Calculated properties

crystal, space group, case, theory, remark, result, experiment
Ca2S5O, C2, -, Hartree-Fock, -, highest zone-centre vibration of the computed cell 887.2 cm⁻¹, -
NbMoCN, No. 160, -, PET-OMat-S (machine-learned potential), -, volume 10.9 Å³ per atom, -
Ga2AlBP4, P-42m, -, DFT-PBEsol, -, volume 17.8 Å³ per atom, -
SbSeBr, P3m1, -, HSE06+D3(BJ), -, theoretical band gap 1.29 eV, "SbSeBr (Pnma): band gap = 1.92 eV (single crystal, photoconductivity spectrum)"
SC16 GaAs, No. 205, under biaxial strain of +0.75% in the (111) plane, PBEsol+D3(BJ), -, volume 20.5 Å³ per atom, unstrained GaAs (F-43m): volume = 22.59 Å³/atom (diffraction)
Ca2CdZnO4, No. 121, -, DFT-PBEsol, -, density 4.414 g/cm³; mean distance to the nearest neighbour 2.074 Å; lattice constant a 5.214 Å; lattice constant c 8.910 Å; mean distance from the Ca site to its 4 nearest neighbours 2.215 Å, -
Ga3PBi2, No. 156, -, DFT (r2SCAN), -, theoretical band gap 0.00 eV, -
InMnVF6, P312, -, DFT (LDA), -, formation energy -2.65 eV per atom, -
CsKAsF6, No. 156, -, DFT-PBEsol, -, volume 18.2 Å³ per atom, -
CdO, No. 160, -, hybrid DFT (HSE06), -, theoretical band gap 1.07 eV, CdO (Fm-3m): band gap = 0.8 eV
RuAlCl6, No. 166, -, sX-LDA, not the ground state, largest spin moment on one atom 0.980 μB, -
CaSnAs2O8, No. 12, -, DFT-PBEsol, without LO-TO splitting, highest zone-center phonon frequency 918 cm⁻¹, -
MgMnPt2, No. 47, "ε_[110] = +2.25%, uniaxial", hybrid DFT (HSE06), -, theoretical band gap 0.00 eV, -
Ga2AlB2P5, No. 8, -, DFT-PBEsol, -, lowest optical phonon at the zone centre (negative if imaginary) 84.62 cm⁻¹, -
CaScTiPt2, No. 119, -, hybrid DFT (HSE06), without LO-TO splitting, highest zone-center phonon frequency 292 cm⁻¹, -
YScB4, No. 47, "(1,1) superlattice", DFT (r2SCAN), -, resistivity at 300 K 14.2 μΩ cm, -